First-principles data

With r2SCAN, we obtain for the (001) surface of orthorhombic CaN2Ti [#59] (top layer Ca, then N) a perpendicular relaxation of the outermost calcium atoms away from the slab's central plane of -0.03 Å.

With r2SCAN, we obtain for a random alloy of Y0.75Lu1.25O3 [Ia-3] a mean nearest-neighbour Y–O distance of 2.27 Å and a mean nearest-neighbour Lu–O distance of 2.24 Å.

With r2SCAN, we obtain for a neutral P monovacancy in cubic As3Ga4P [#215] (P-rich chemical potentials) an E_f (unrelaxed) of 4.22 eV and a change in total magnetic moment of 0.9 μ_B.

With r²SCAN with HSE06 band edges, we obtain for Ga on Cd's site in AgCd2GaS4 [Pmn21] (in the growth that favours it most) (remark: further charges may be stable) a formation energy at the VBM for charge state +1 of -1.06 eV, a formation energy at the VBM for charge state 0 of 1.13 eV and a formation energy at the VBM for charge state -1 of 3.73 eV.

With HSE06, we obtain for the (10-1) surface of monoclinic HfO4Ti [#13] (top layer O, then HfTiO2, from the bulk band edges) an ionization energy of 7.47 eV.

Calculations on a P monovacancy in chalcopyrite MgP2Si with DD-RSH-CAM yield an ε(-/0) − Ev of 1.65 eV and an Ec − ε(-/0) of 0.53 eV.

With HSE06, we obtain for the (100) surface of rock-salt SrTe [#225] (top layer SrTe, then SrTe, from the bulk band edges) an E_vac − E_CBM of 2.48 eV. Experiment gives SrTe (Fm-3m) an electron affinity of 2.4 eV (temperature dependence of conductivity and thermionic emission).

With r2SCAN, we obtain for the (100) surface of L21 Au2InPr (top layer half a plane of Au, then PrIn) an E_vac − EF of 4.21 eV.

Calculations on the (210) surface of perovskite F3KNi [#221] (top layer half a plane of KF, then NiF2, from the bulk band edges) with HSE06 yield an ionization energy of 7.14 eV.

With r²SCAN+rVV10 with HSE06 band edges, we obtain for Ho at the Sr position in monoclinic GaPSiSr2 [#11] (on the 2e position, fractional coordinates 0.23, 0.25, 0.96) (remark: further charges may be stable; 4f levels left out) an ε(0/+) − Ev of 0.43 eV and an Ec − ε(0/+) of 0.01 eV.

With HSE06, we obtain for the (01-1) surface of triclinic Cs2N4NiO12 [#2] (top layer O, then O and 2 Cs, from the bulk band edges) an ionization energy of 6.97 eV.

Calculations on Li at the Zn position in monoclinic Mg3O4Zn [#8] with r²SCAN with HSE06 band edges (remark: further charges may be stable) yield a FWHM at room temperature of the luminescence from electron capture by a centre of charge 0 of 0.66 eV.

With r2SCAN, we obtain for Cu at infinite dilution in hexagonal GaPtTh [#189] (remark: it replaces Ga; with a chemical potential of -0.79 eV for the replaced atom) an E_sol relative to the pure solute element of 0.20 eV.

With r2SCAN, we obtain for the (10-12) surface of hexagonal CSi [#186] (top layer C, then Si (out of CSi), C, C, half a plane of Si, Si (out of CSi), CSi (out of SiC2), C, C, 2 Si, Si (out of CSi), 2 C, C, Si, 2 Si (out of Si2C) and CSi and, on the other side, top layer C (out of Si2C), then Si, C (out of CSi), Si, C (out of SiC2), C (out of CSi), half a plane of Si, Si, CSi, Si, 2 C, C (out of CSi), Si2C, Si, Si, C, 2 C, CSi, 2 Si, Si and C) a mean surface excess energy per unit area of 3.96 J m⁻² and a half the trace of the mean surface stress tensor (tensile positive) of 0.4 N/m. Experiment gives CSi (phase not stated) a mean surface energy of 2.8 J/m² (ceramic).

Calculations on the (101) surface of tetragonal Cu4HfTe4 [#121] (top layer half a plane of Cu, then Te) with r²SCAN+rVV10 yield a specific surface energy of 0.59 J m⁻².

With r2SCAN, we obtain for the (001) surface of monoclinic CuMg2O8V2 [#14] (top layer O (out of VO), then O, V (out of VO) and Mg) a perpendicular relaxation of the outermost oxygen atoms away from the slab's central plane of 0.16 Å.